HfSSe [P-3m1, #164], nanosheet, 2 monolayers / PBE (remark: doubtful) / ionization potential 5.97 eV
tin platinum selenide (SnPtSe<sub>4</sub>) [C2/m, #12], nanosheet, layer number N = 1 / rev-vdW-DF2 / ionization potential 5.63 eV
molybdenum tungsten sulfide (MoWS<sub>4</sub>), nanosheet / r2SCAN / ionization potential 6.03 eV
wurtzite AlAs [P63mc], (10-10) surface, 10.5 Å film / LDA / ionization potential 5.54 eV [lab value: AlAs (F-43m): ionisation energy 6 eV]
zirconium orthogermanate (ZrGeO<sub>4</sub>) [I4<sub>1</sub>/a, #88], (001)-oriented surface, 7.9 Å slab / HSE06@PBE / ionization potential 8.84 eV
SiSn [Imm2, #44], (010)-oriented surface, H-terminated 8.4 Å slab / LDA / ionization potential 4.27 eV
stannic sulfide (SnS<sub>2</sub>) [I-42d, #122], (110)-oriented surface, 7.8 Å slab / PBEsol / ionization potential 6.48 eV [lab value: SnS2 (P-3m1): ionisation energy 6.54 eV]
magnesium zinc oxide (MgZn<sub>3</sub>O<sub>4</sub>) [Amm2, #38], (010)-oriented surface, 7.9 Å slab / PBE / ionization potential 5.85 eV
Si<sub>4</sub>C<sub>3</sub>Ge [Cm, #8], (010)-oriented surface, 6.4 Å slab / PBEsol / ionization potential 5.01 eV
scheelite-type lead tungsten oxide [I4<sub>1</sub>/a, #88], (001)-oriented surface, 14.9 Å slab / PBEsol / ionization potential 7.07 eV
ScBiSSeTe, sheet / HSE06 (remark: doubtful) / ionization potential 5.90 eV
GaAl2P3 [Imm2], (010) surface, 5.8 Å film / PBEsol / ionization potential 5.53 eV
karrooite (MgTi2O5) [Cmcm], (001) surface, 10.0 Å film / PBE / ionization potential 6.13 eV
In<sub>2</sub>GaAs<sub>2</sub>Sb [P3m1, #156], (11-20)-oriented surface, 6.5 Å slab / PBE+D4 / ionization potential 4.85 eV
Ge<sub>2</sub>PBr [Pmn2<sub>1</sub>, #31], nanosheet, layer number N = 1 / rev-vdW-DF2 / ionization potential 5.68 eV
romarchite (tin(II) oxide), nanosheet, 4 monolayers / r²SCAN+D3(BJ) / ionization potential 4.33 eV [lab value: SnO (P4/nmm): ionisation energy 4.65 eV (film, p-type, measured in air, photoelectron spectroscopy in air)]
wurtzite zinc monoselenide [P6<sub>3</sub>mc, #186], (10-10)-oriented surface, 13.8 Å slab / LDA / ionization potential 5.64 eV [lab value: ZnSe (F-43m): ionisation energy 6.7 eV (sum of band gap and electron affinity)]
Ge<sub>2</sub>CrMoTe<sub>6</sub>, nanosheet / PBE / ionization potential 5.05 eV
rhombohedral moly disulfide, nanosheet, 4 monolayers / HSE06 (remark: doubtful) / ionization potential 5.70 eV [lab value: MoS2 (2H monolayer, P63/mmc): ionisation energy 6.02 eV (monolayer, UPS)]
W<sub>4</sub>S<sub>3</sub>O<sub>5</sub>, neutral vacancy on the S sublattice (site 1 of 2) in a sheet, supercell of 36 atoms / LDA (remark: doubtful) / ionization potential 5.48 eV
boron monophosphide (BP) [P6<sub>3</sub>/mmc, #194], nanosheet, 3 monolayers / vdW-DF-cx / ionization potential 5.25 eV
Bi2O3 [R-3c], (0001) surface, 4.6 Å film / PBE+D3(BJ) / ionization potential 4.56 eV
body-centered tetragonal zinc monoxide, (100)-oriented surface, 11.0 Å slab / PBEsol / ionization potential 5.72 eV [lab value: ZnO (P63mc): ionisation energy 7.7 eV (hole-blocking layer, quoted as HOMO level)]
gallium(III) antimonide (GaSb), (110)-oriented surface, 8.6 Å slab / LAK / ionization potential 4.66 eV [lab value: ionisation energy 4.91 eV ((110) face)]